Rb$_{2}$K$_{2}$BeAsP in R3m, uniaxially strained by -2% along [11$\bar{2}$0] by mTASK -> calculated band gap 3.86 eV
MgSnSb$_{2}$ in I$\bar{4}$2d by PBEsol -> hole mass (harmonic mean over directions) 0.081 m_e, shear modulus (Hill average) 15.77 GPa, Young's modulus (Hill average) 41.74 GPa, elastic constant C11 52.99 GPa, elastic constant C12 32.55 GPa
TiCo$_{2}$Ga in I4/mmm by MACE-MPA-0 (machine-learned potential) -> volume 12.3 Å³/atom; vs experimental value: TiCo2Ga (Fm-3m): volume = 12.50 Å³/atom (diffraction)
La$_{2}$AlIn$_{3}$Te$_{6}$ in Cm by vdW-DF3-opt1 (remark: doubtful: it includes the strain energy of another functional's geometry) -> energy of mixing from LaInTe2 and AlInTe2 in the R3m structure 52.84 meV/atom
SnHgS$_{2}$ in R$\bar{3}$m by N12 -> energy of formation -0.25 eV/atom
MgHg$_{2}$ZnS$_{4}$ in R3m by HISS (remark: without LO-TO splitting) -> top optical phonon 383 cm-1
Hf$_{2}$ZnN in R$\bar{3}$m, -1.2% biaxial strain parallel to (0001) by r2SCAN -> density of states within about 0.2 eV of the Fermi level 0.358 states/eV per atom, energy relative to the unstrained cell 4.282 meV/atom, mean in-plane stress, positive in tension -3.683 GPa
AuSeO$_{3}$ in P$\bar{1}$ by HSE06+D3(BJ) -> calculated band gap 0.99 eV
Zn$_{4}$S$_{3}$O in P$\bar{4}$3m by HSE06 -> calculated band gap 2.30 eV
TiCuAl$_{6}$ in Fm$\bar{3}$m by PET-OMAD-S (machine-learned potential) -> longitudinal speed of sound in a polycrystal 6.015 km/s, transverse speed of sound in a polycrystal 3.450 km/s, elastic Debye temperature 461.5 K
Cd$_{4}$SnTe$_{5}$ in Immm by r2SCAN -> calculated band gap 0.00 eV
V$_{5}$Ni in P2/m, +1% biaxial strain parallel to (001) by PET-OMat-S (machine-learned potential) -> energy relative to the unstrained cell 1.842 meV/atom, mean in-plane stress, positive in tension 2.278 GPa
Cs$_{2}$AlVTe$_{4}$ in C2 by PET-OMat-S (machine-learned potential) -> energy of formation -0.72 eV/atom
ZnInGaS4 in I-4 by PBEsol -> volume 21.8 Å³/atom
BeHg4S3Te2 in R3m by PBEsol (remark: without LO-TO splitting) -> top optical phonon 476 cm-1
Ba2CaB2Se6 in C2/m by HISS -> volume 27.6 Å³/atom
Mg$_{2}$HfTiO$_{6}$ in R3 by MACE-MPA-0 (machine-learned potential) -> transverse speed of sound in a polycrystal 3.788 km/s, elastic Debye temperature 561.1 K
LaBiTiAlO$_{6}$ in R3 by PBEsol -> calculated band gap 0.00 eV
CsKBr$_{2}$ in Fm$\bar{3}$m by LDA -> hole mass (harmonic mean over directions) 0.981 m_e, shear modulus (Hill average) 9.38 GPa, Young's modulus (Hill average) 24.68 GPa, elastic constant C11 42.30 GPa, elastic constant C12 12.44 GPa
alpha-cristobalite germanium dioxide in P4$_{1}$2$_{1}$2, -1.5% biaxial strain parallel to (100) by rev-vdW-DF2 -> calculated smallest direct gap 3.079 eV; vs experimental value: unstrained GeO2 (rutile, P42/mnm): band gap = 4.68 eV (10 K, optical absorption)
Sc2Se in P63/mmc by PBEsol -> phonon-limited resistivity at 300 K 96.0 μΩ cm
BaCaH$_{2}$O$_{2}$At$_{2}$ in Cm by DSH -> calculated band gap 4.83 eV
Mg2CdTeO6 in R3 by HSE06 -> calculated band gap 3.74 eV
Hf$_{2}$ZrCN$_{2}$ in P3m1 by rev-vdW-DF2 -> density of states within about 0.2 eV of the Fermi level 0.262 states/eV per atom
TiSiO$_{4}$ (titanium orthosilicate) in P2/c by PET-OMAD-S (machine-learned potential) -> bulk modulus 254 GPa
Ga5Al3N8 in P3m1 by GW (G0W0@r2SCAN) -> calculated smallest direct gap 4.032 eV
ZrVSb in I4/mmm by r2SCAN -> density of states within about 0.2 eV of the Fermi level 0.567 states/eV per atom
Hg$_{2}$Mg$_{3}$S$_{3}$Te$_{2}$ in R3m by HISS -> calculated smallest direct gap 0.661 eV, hole mass (harmonic mean over directions) 0.297 m_e
PbSnSSe in R3m, +1.6% uniaxial strain along [1-100] by vdW-DF2 -> volume 30.7 Å³/atom
ZnCd3SSe2Te in P1 by PBEsol -> bulk modulus 54 GPa
ScInN$_{2}$ in I4$_{1}$/amd by PET-OMAD-S (machine-learned potential) (remark: without LO-TO splitting) -> top optical phonon 511 cm-1
K2Ba2BiSb in P-4m2, -2.25% biaxial strain in the (100) plane by r2SCAN+D3(BJ)-ATM -> lowest optical phonon at the zone centre (negative if imaginary) 29.31 cm⁻¹, mean electronic relative permittivity 5.811, long-wavelength refractive index (mean over directions) 2.411